compound & symmetry & theory & result & measured \\
\hline
beryllium cadmium zinc telluride (Be$_2$CdZnTe$_4$) & #82 & DFT (PBEsol) & calculated bandgap 1.97 eV & - \\
Al$_4$As$_3$In$_2$P$_3$ & #156 & r2SCAN+D4 & low-frequency dielectric constant 10.7 & - \\
cerium cobalt germanide (CeCoGe$_3$) & #42 & SevenNet-l3i5 (machine-learned potential) & V/N 18.2 A^3/atom & CeCoGe3 (I4mm): volume = 18.34 Å³/atom (diffraction) \\
ZrIrSb & F-43m & DD-RSH-CAM & calculated minimum direct band gap 2.268 eV & smallest direct gap = 1.9 eV (powder, diffuse reflectance) \\